DFT results

Experiment gives C22H24S2 (P-1) at ambient pressure a volume of 9.79 Å³/atom (300 K, diffraction). Calculations on C22H24S2 in P-1 (at 0.5 GPa) with r²SCAN+D4 yield a volume per atom of 8.8 Å^3/atom.
With DFT (PBEsol), we obtain for ordered Sn0.5Ge0.5Se0.5Te0.5 in R3m a volume per atom of 26.4 Å^3/atom.
Calculations on ZnTaNi2 in P4/mmm with HSE06 hybrid DFT yield a volume per atom of 12.9 Å^3/atom.
Experiment gives unstrained KAlSiO4 (P63) a volume of 14.32 Å³/atom (diffraction). With DFT (PBEsol), we obtain for KAlSiO4 in I-4 (-0.5% biaxial strain in the (001) plane) a volume per atom of 15.4 Å^3/atom.
With rSCAN, we obtain for CCo2RhZn in P4/mmm (remark: doubtful) a volume per atom of 11.2 Å^3/atom.
With MACE-MPA-0 (machine-learned potential), we obtain for Co3Pt2Rh3 in Pmm2 a volume per atom of 13.6 Å^3/atom.
Measurements on KNbO3 (P4mm) find a volume of 12.98 Å³/atom (diffraction). Calculations on cubic perovskite KNbO3 with AFQMC yield a volume per atom of 12.6 Å^3/atom.
With HSE06 hybrid DFT, we obtain for FeSiZr in P4/nmm a volume per atom of 15.2 Å^3/atom.
Calculations on ordered Y2S0.5Te2.5 in C2/m with r2SCAN meta-GGA yield a volume per atom of 33.2 Å^3/atom.
Calculations on Pt2Ni3B2 in C2/m (at 4.5 GPa) with OFR2 yield a volume per atom of 10.2 Å^3/atom.
With PET-OMAD-S (machine-learned potential), we obtain for CuMo3 in Pm-3n a volume per atom of 14.3 Å^3/atom.
Experimentally, AgSc (Pm-3m) has a volume of 19.86 Å³/atom (diffraction). Calculations on B2 AgSc with DFT-LDA yield a volume per atom of 18.6 Å^3/atom.
Calculations on AuCu2Fe in R-3m with DFT (PBEsol) yield a volume per atom of 13.2 Å^3/atom.
With SevenNet-l3i5 (machine-learned potential), we obtain for Mo5Zr3 in Im-3m a volume per atom of 18.0 Å^3/atom.
Calculations on ordered Hf0.125Ti0.875S in P-6m2 with DFT (PBEsol) yield a volume per atom of 14.7 Å^3/atom.
Calculations on Ga4Sb2SeSn in I-42m with MACE-MPA-0 (machine-learned potential) yield a volume per atom of 28.9 Å^3/atom.
With r2SCAN meta-GGA, we obtain for Ba4Hf3Te10 in I4/mmm a volume per atom of 36.7 Å^3/atom.
Calculations on Ir2V in Cmcm with r2SCAN meta-GGA yield a volume per atom of 13.8 Å^3/atom.
Calculations on ordered LaP0.25Sb0.25As0.5 in Cmmm (-0.75% (001) biaxial strain) with DFT (PBEsol) yield a volume per atom of 28.9 Å^3/atom.
Calculations on Ge3Mg4Sr in P4/mmm with MS-PBEl yield a volume per atom of 23.1 Å^3/atom.
With DFT (PBEsol), we obtain for As2FeZr2 in P63/mmc a volume per atom of 16.8 Å^3/atom.
Calculations on GeTeF6 in R-3 (at 10 GPa) with DFT (PBEsol) yield a volume per atom of 13.1 Å^3/atom.
With optB86b-vdW, we obtain for Ag4AuZn4 in I4/mmm a volume per atom of 15.9 Å^3/atom.
Calculations on AuCs4O2RbSe in P4/mmm with HSE06 hybrid DFT yield a volume per atom of 36.9 Å^3/atom.